- BaLa₂Hg₃ in P4/mmm: DFT-LDA heat of formation -0.59 eV/atom
- HfNb₂N in P4/nmm, (001) plane strained biaxially by +3%: hybrid DFT (HSE06) calculated bandgap 0.00 eV
- MgZrCuAg in F4̄3m, using the MgZrAuAg cell parameters: DFT (PBEsol) bulk resistivity at room temperature 23.3 μΩ cm
- NiPt₅Co₂ in I4/mmm: DFT (r2SCAN) net magnetization 0.85 μB per atom
- MnPd₂Pb in Fm3̄m, using the MnPd₂Sn cell parameters: MACE-MPA-0 (machine-learned potential) (remark: without LO-TO splitting) highest Γ-point phonon frequency 164 cm-1
- Ta₄AlW₅ in P4/mmm, (001) plane strained biaxially by +0.5%: DFT (PBEsol) (remark: without LO-TO splitting) highest Γ-point phonon frequency 344 cm-1
- SrAu₂Sn₂ in I4/mmm: DFT (PBEsol) N(E) within ~0.2 eV of EF 0.423 states/eV per atom, orientationally averaged unscreened plasma frequency 6.107 eV, ωp (basal plane) 6.648 eV, ħω_p,c 4.845 eV, product of resistivity and electron mean free path, averaged over directions 12.30 10⁻¹⁶ Ω m², ρλ figure of merit for basal-plane transport 10.48 10⁻¹⁶ Ω m²
- chalcopyrite magnesium silicon nitride: DFT (PBEsol) (remark: without LO-TO splitting) highest Γ-point phonon frequency 866 cm-1 [measured: MgSiN2 (wurtzite-derived orthorhombic, Pna21): highest zone-centre phonon = 1026 cm⁻¹ (powder, Raman)]
- MgSi in Pnma: DFT (PBEsol) heat of formation -0.07 eV/atom
- FrOsF₆ in R3̄m: MN15-L (remark: doubtful) effective mass of electrons 5.64 m_e
- SrBiBS₄ in C2/m: MACE-MPA-0 (machine-learned potential) heat of formation -0.91 eV/atom
- TiZrSn₂As₂ in P4mm: DFT (r2SCAN) calculated bandgap 0.00 eV
- ordered MgSe₀.₅Te₀.₅ in R3m: DFT (r2SCAN) (remark: without LO-TO splitting) highest Γ-point phonon frequency 300 cm-1
- AlBN₂ in P4̄m2, under an applied pressure of 2.5 GPa: DFT (r2SCAN) cell volume per atom 8.0 Å3/atom
- CaLaFe₂C₂ in Imma: hybrid DFT (HSE06) cell volume per atom 16.6 Å3/atom
- Al3BN2P2 in P-4m2: BEEF-vdW (remark: doubtful) mh* (harmonic average over directions) 0.467 m_e